DFT results

Sn<sub>2</sub>Zn<sub>2</sub>Ni<sub>3</sub> (R3m) by DFT (r2SCAN) → calculated energy band gap 0.0 eV
Co<sub>6</sub>OF<sub>11</sub> (Amm2) by hybrid DFT (HSE06) → calculated energy band gap 2.2 eV
PuCe<sub>2</sub>Rb<sub>3</sub>Te<sub>6</sub> (C2/m) by hybrid DFT (HSE06) → calculated energy band gap 2.0 eV
WCs<sub>2</sub>OCl<sub>5</sub> (I4mm) by hybrid DFT (HSE06) → calculated energy band gap 2.7 eV
BiPd<sub>2</sub>Te (Pbcm) by DFT (r2SCAN) → calculated energy band gap 0.0 eV
Ti<sub>2</sub>Eu<sub>3</sub>O<sub>5</sub> (Immm) by r2SCAN+U → calculated energy band gap 0.0 eV
Pd<sub>3</sub>NdS<sub>4</sub> (Pm-3n) by hybrid DFT (HSE06) (remark: 4f levels left out) → calculated energy band gap 0.0 eV
MnCuNaSe<sub>2</sub> (P3m1) by hybrid DFT (HSE06) → calculated energy band gap 1.8 eV
HgRa<sub>2</sub>O<sub>2</sub>Br<sub>2</sub> (C2/m) by hybrid DFT (HSE06) → calculated energy band gap 4.6 eV
KPaP<sub>2</sub>O<sub>8</sub> (P-3) by hybrid DFT (HSE06) → calculated energy band gap 4.5 eV
cubic CoSe2 (Pa-3) by hybrid DFT (HSE06) → calculated energy band gap 0.0 eV; vs experimental value: band gap = 0 eV (a metal, no gap)
CoFe<sub>6</sub>Si (P4/mmm) by DFT (r2SCAN) → calculated energy band gap 0.0 eV
Ta<sub>2</sub>LiSbO<sub>8</sub> (Cmmm) by hybrid DFT (HSE06) → calculated energy band gap 4.1 eV
In<sub>2</sub>AgSbTe<sub>2</sub> (I-4m2) by GW (G₀W₀@HSE06) → calculated energy band gap 0.6 eV
CuPbTl<sub>2</sub>Cl<sub>6</sub> (I4mm) by hybrid DFT (HSE06) → calculated energy band gap 0.2 eV
Na2TbYSe4 (P2/m) by hybrid DFT (HSE06) (remark: 4f levels left out) → calculated energy band gap 2.6 eV